| compound | space group | case | functional | remark | result | experiment |
|---|---|---|---|---|---|---|
| orthorhombic ordered Ca2Al0.5Ga1.5O5 | Fmm2, No. 42 | - | SevenNet-l3i5 (machine-learned potential) | - | volume 13 Å³/atom | - |
| hexagonal CuAl6Ge2 | P-62m, No. 189 | - | HSE06 | doubtful: it includes the strain energy of another functional's geometry | formation energy per atom 0.0 eV per atom | - |
| orthorhombic BeCd3Se2Te2 | Pmm2, No. 25 | - | r²SCAN+D3(BJ) | doubtful | average ε_∞ 6.948; direction-averaged n(0) 2.636 | - |
| Cs3Rb3Au4I2 | C2/m | - | LDA | - | volume 42 Å³/atom | - |
| orthorhombic Nb3B4 | Immm, No. 71 | - | HISS | without LO-TO splitting | maximum zone-center phonon frequency (no LO-TO splitting) 789 1/cm | - |
| rhombohedral KFeO3 | R3, No. 146 | - | MACE-MPA-0+D3(BJ) (machine-learned potential) | without LO-TO splitting | maximum zone-center phonon frequency (no LO-TO splitting) 478 1/cm | - |
| cubic YAu2Al | Fm-3m, No. 225 | constrained to the YAu2In lattice | PBEsol | without LO-TO splitting | maximum zone-center phonon frequency (no LO-TO splitting) 169 1/cm | - |
| tetragonal Mg3Pt2Au | P4/mmm, No. 123 | under biaxial strain of -0.75% in the (110) plane | r²SCAN | - | volume 16 Å³/atom | - |
| B1 ZnO | - | uniaxial strain ∥ [001]: +1.5% | LDA | - | volume 9 Å³/atom | unstrained ZnO (P63mc): volume 11.90 Å³/atom (293 K, diffraction) |
| hexagonal Ti3Ir2NiZn3 | P-62m, No. 189 | - | PBEsol | - | volume 14 Å³/atom | - |
| rhombohedral TiTaNb2Mo4 | R-3m, No. 166 | - | rVV10 | doubtful: it includes the strain energy of another functional's geometry | formation energy per atom -0.1 eV per atom | - |
| rhombohedral ordered Sc0.4Ga0.2Al0.4N | R3m, No. 160 | - | r²SCAN | - | m_e* 0.47 m₀ | - |
| monoclinic KSnH | P2_1/m, No. 11 | - | PBEsol+SOC | - | m_e* 0.12 m₀ | - |
| orthorhombic Ga2Al4N3As3 | Pmm2, No. 25 | - | r²SCAN | - | lattice parameter a 3.590 Å; unit-cell edge length b 3.614 Å; unit cell dimension c 14.50 Å; theoretical density 4.537 g/cm^3; mean nearest-neighbour distance 2.119 Å | - |
| CdZn6O7 | R3m | - | r²SCAN | - | lattice parameter a 3.253 Å; unit cell dimension c 56.60 Å; theoretical density 5.922 g/cm^3; mean nearest-neighbour distance 1.975 Å | - |
| tetragonal Pt5Sn2 | P4/mmm, No. 123 | - | r²SCAN+SOC | - | formation energy per atom -0.3 eV per atom | - |
| tetragonal LaAuGa6 | P4/mmm, No. 123 | at a pressure of 10 GPa | PET-OMAD-S (machine-learned potential) | - | volume 17 Å³/atom | - |
| Rh3Ru | Pm-3m | - | r²SCAN | - | D(E) averaged from about 0.2 eV below to about 0.2 eV above E_F 1.168 states/eV per atom; mean magnitude of the group velocity on the Fermi surface 5.330 10⁵ m/s | - |
| epsilon-InSe | P-6m2, No. 187 | under biaxial strain of +1.2% in the (0001) plane | r²SCAN+D3(BJ) | - | lattice parameter a 4.072 Å; unit cell dimension c 16.71 Å; theoretical density 5.365 g/cm^3; mean nearest-neighbour distance 2.656 Å; minimum first-shell coordination distance d_min of In 2.656 Å; longest center-to-vertex distance in the In coordination polyhedron 2.789 Å | unstrained InSe (P-6m2): a = 4.005, c = 16.64 Å (X-ray diffraction); unstrained InSe (phase not stated): density 5.55 g/cm³ |
| trigonal Hf2SnSSe5 | P3m1, No. 156 | +2.4% strain along the [11-20] axis, no transverse cell relaxation | r²SCAN+D3(BJ) | - | elastic strain energy 5.454 meV/atom; uniaxial stress (tension positive) 2.814 GPa | - |
| trigonal ordered AlP0.5Sb0.5 | P3m1, No. 156 | under biaxial strain of +1% in the (0001) plane | r²SCAN | - | elastic strain energy 2.345 meV/atom; direction-averaged in-plane stress σ_ip (positive for tension) 1.498 GPa | - |
| monoclinic Lu2Te3 | P2_1/m, No. 11 | - | r²SCAN | - | volume 34 Å³/atom | - |
| CrMo2Co6Zn3 | Cmmm | - | HSE06 | - | volume 12 Å³/atom | - |
| rhombohedral ordered Mg0.25Hg0.75S0.5Te0.5 | R3m, No. 160 | - | LDA | doubtful: it includes the strain energy of another functional's geometry | formation energy per atom -0.4 eV per atom | - |
| cubic MgMo2O4 | Fd-3m, No. 227 | at a pressure of 9 GPa | PBEsol | without LO-TO splitting | maximum zone-center phonon frequency (no LO-TO splitting) 795 1/cm | - |
| monoclinic Y4GaSi3 | Cm, No. 8 | - | PET-OMat-S (machine-learned potential) | - | polycrystalline transverse sound velocity 3.476 km/s; Debye temperature (elastic) 406.8 K | - |
| hexagonal Lu4SnN2S | P-6m2, No. 187 | - | r²SCAN | - | volume 18 Å³/atom | - |
| rhombohedral Rb3WO3F3 | R3, No. 146 | - | CHGNet 0.3.0 (machine-learned potential) | - | bulk modulus B_0 24 GPa | - |
| Nb5Sn | Cmmm | - | HSE06 | without LO-TO splitting | maximum zone-center phonon frequency (no LO-TO splitting) 250 1/cm | - |
| trigonal ordered W0.5Mo0.5Si2C3 | P3m1, No. 156 | - | r²SCAN | - | lattice parameter a 3.096 Å; unit cell dimension c 16.17 Å; theoretical density 5.744 g/cm^3; mean nearest-neighbour distance 1.909 Å | - |
| HfZrTi2Si4 | Pm | - | r²SCAN | - | lattice parameter a 5.148 Å; unit-cell edge length b 3.707 Å; unit cell dimension c 6.719 Å; theoretical density 6.187 g/cm^3; mean nearest-neighbour distance 2.528 Å; β angle of the conventional unit cell 90.14 deg | - |
| monoclinic Na3In3Se4S2 | C2/m, No. 12 | - | PBEsol | - | bulk modulus B_0 44 GPa | - |